We ran PET-MAD-S 1.6 (machine-learned potential) on Cd5 S2 Se1 Te2 (space group R3m) and found that its Hill-averaged shear modulus G$_H$ is 15.40 GPa, its Hill-averaged Young's modulus is 41.62 GPa, its C$_{11}$ is 70.23 GPa, its C$_{12}$ is 34.98 GPa, its C$_{13}$ is 32.55 GPa and its C$_{33}$ is 79.75 GPa.

We ran PET-OMat-S+D3(BJ) (machine-learned potential) on S3 Sb4 Te3 (space group C2/m) and found that its Hill-averaged shear modulus G$_H$ is 18.19 GPa, its Hill-averaged Young's modulus is 45.90 GPa, its polycrystalline Poisson's ratio ν (Hill average) is 0.262, its longitudinal sound velocity v$_l$ (polycrystalline) is 3.155 km s⁻¹, its transverse sound velocity v$_t$ of the polycrystalline aggregate is 1.792 km s⁻¹ and its elastic Debye temperature θ$_D$ is 194.6 K.

We ran PET-OMat-S (machine-learned potential) on Al2 Li3 O6 Ti1 (space group C2/m) and found that its Hill-averaged shear modulus G$_H$ is 72.83 GPa, its Hill-averaged Young's modulus is 184.7 GPa, its polycrystalline Poisson's ratio ν (Hill average) is 0.268, its longitudinal sound velocity v$_l$ (polycrystalline) is 8.167 km s⁻¹, its transverse sound velocity v$_t$ of the polycrystalline aggregate is 4.597 km s⁻¹ and its elastic Debye temperature θ$_D$ is 738.1 K.

We ran PET-OMAD-S (machine-learned potential) on MgCu2SnSe4 (space group C2/m) (remark: doubtful: it relaxed to a cell whose proportions differ from the given one's by over 8%) and found that its Hill-averaged shear modulus G$_H$ is 30.43 GPa, its Hill-averaged Young's modulus is 80.28 GPa, its polycrystalline Poisson's ratio ν (Hill average) is 0.319, its longitudinal sound velocity v$_l$ (polycrystalline) is 4.237 km s⁻¹, its transverse sound velocity v$_t$ of the polycrystalline aggregate is 2.185 km s⁻¹ and its elastic Debye temperature θ$_D$ is 272.6 K.

We ran SevenNet-l3i5 (machine-learned potential) on Ni4AuAgSn4 (space group Pm) and found that its Hill-averaged shear modulus G$_H$ is 22.92 GPa, its Hill-averaged Young's modulus is 63.94 GPa, its polycrystalline Poisson's ratio ν (Hill average) is 0.395, its longitudinal sound velocity v$_l$ (polycrystalline) is 3.697 km s⁻¹, its transverse sound velocity v$_t$ of the polycrystalline aggregate is 1.539 km s⁻¹ and its elastic Debye temperature θ$_D$ is 200.0 K.

When CuAu-ordered AlGaAs$_2$ is calculated with PBE, the Hill-averaged shear modulus G$_H$ is 40.29 GPa and the Hill-averaged Young's modulus is 99.90 GPa.

When N2 Nb1 Ti1 (space group P$\bar{6}$m2) is calculated with SevenNet-l3i5 (machine-learned potential), the Hill-averaged shear modulus G$_H$ is 121.3 GPa, the Hill-averaged Young's modulus is 318.7 GPa, the C$_{11}$ is 537.3 GPa, the C$_{12}$ is 231.3 GPa, the C$_{13}$ is 163.5 GPa and the C$_{33}$ is 411.7 GPa.

When Cl1 Cu2 N1 (space group C2) is calculated with PET-OMAD-S (machine-learned potential), the Hill-averaged shear modulus G$_H$ is 10.74 GPa, the Hill-averaged Young's modulus is 30.99 GPa, the polycrystalline Poisson's ratio ν (Hill average) is 0.443, the longitudinal sound velocity v$_l$ (polycrystalline) is 4.485 km s⁻¹, the transverse sound velocity v$_t$ of the polycrystalline aggregate is 1.436 km s⁻¹ and the elastic Debye temperature θ$_D$ is 201.6 K.

When Ce1 Pd1 Sn1 (space group F$\bar{4}$3m) is calculated with MACE-MPA-0 (machine-learned potential), the Hill-averaged shear modulus G$_H$ is 31.74 GPa, the Hill-averaged Young's modulus is 83.64 GPa, the C$_{11}$ is 135.0 GPa, the C$_{12}$ is 47.29 GPa, the C$_{44}$ is 25.51 GPa and the polycrystalline Poisson's ratio ν (Hill average) is 0.318.

We ran PET-OMat-S (machine-learned potential) on Pb1 Se2 Sn1 (space group R$\bar{3}$m) and found that its Hill-averaged shear modulus G$_H$ is 23.01 GPa, its Hill-averaged Young's modulus is 59.16 GPa, its C$_{11}$ is 74.90 GPa, its C$_{12}$ is 24.64 GPa, its C$_{13}$ is 37.74 GPa and its C$_{33}$ is 63.68 GPa.

When Ge1 Mg1 N4 Pb2 (space group Ama2) is calculated with PET-OMat-S (machine-learned potential), the Hill-averaged shear modulus G$_H$ is 28.90 GPa, the Hill-averaged Young's modulus is 78.83 GPa, the highest Γ-point phonon frequency of the simulation cell is 615.4 cm^-1, the energy per atom referenced to the I$\bar{4}$ atomic arrangement is 21.81 meV per atom, the polycrystalline Poisson's ratio ν (Hill average) is 0.364 and the longitudinal sound velocity v$_l$ (polycrystalline) is 4.264 km s⁻¹.

When B2 YZn (space group Pm-3m) is calculated with CHGNet 0.3.0 (machine-learned potential), the Hill-averaged shear modulus G$_H$ is 10.21 GPa, the Hill-averaged Young's modulus is 28.81 GPa, the C$_{11}$ is 65.29 GPa, the C$_{12}$ is 48.48 GPa, the C$_{44}$ is 11.63 GPa and the polycrystalline Poisson's ratio ν (Hill average) is 0.411. Experiment gives it a C11 of 94 GPa, a C12 of 46.5 GPa (single crystal, single-crystal measurement) and a C44 of 47.3 GPa (single crystal, single-crystal measurement).

When Cl6 Si1 Zn1 (space group R$\bar{3}$) is calculated with PBE, the Hill-averaged shear modulus G$_H$ is 15.18 GPa, the Hill-averaged Young's modulus is 39.09 GPa, the C$_{11}$ is 44.49 GPa, the C$_{12}$ is 15.81 GPa and the C$_{13}$ is 22.13 GPa.

We ran PET-OMAD-S (machine-learned potential) on vanadium(III) oxide (space group R$\bar{3}$m) and found that its Hill-averaged shear modulus G$_H$ is 23.20 GPa, its Hill-averaged Young's modulus is 63.49 GPa, its C$_{11}$ is 242.8 GPa, its C$_{12}$ is 190.0 GPa, its C$_{13}$ is 47.61 GPa and its C$_{33}$ is 39.63 GPa. Measurements on V2O3 (α-Al2O3 type (trigonal), R-3c) find a shear modulus of 80.18 GPa (single crystal, 273 K, Hill average, ultrasonic pulse).

We ran PET-OMAD-S (machine-learned potential) on Hf1 N2 Ti1 (space group P$\bar{6}$m2) and found that its Hill-averaged shear modulus G$_H$ is 149.1 GPa, its Hill-averaged Young's modulus is 371.2 GPa, its C$_{11}$ is 466.8 GPa, its C$_{12}$ is 153.8 GPa, its C$_{13}$ is 106.2 GPa and its C$_{33}$ is 520.1 GPa.

We ran GFN1-xTB (tight binding) on Ge3 Si1 (space group P$\bar{6}$m2) and found that its Hill-averaged shear modulus G$_H$ is 34.37 GPa, its Hill-averaged Young's modulus is 89.08 GPa, its C$_{11}$ is 120.3 GPa, its C$_{12}$ is 53.96 GPa, its C$_{13}$ is 42.16 GPa and its C$_{33}$ is 136.9 GPa.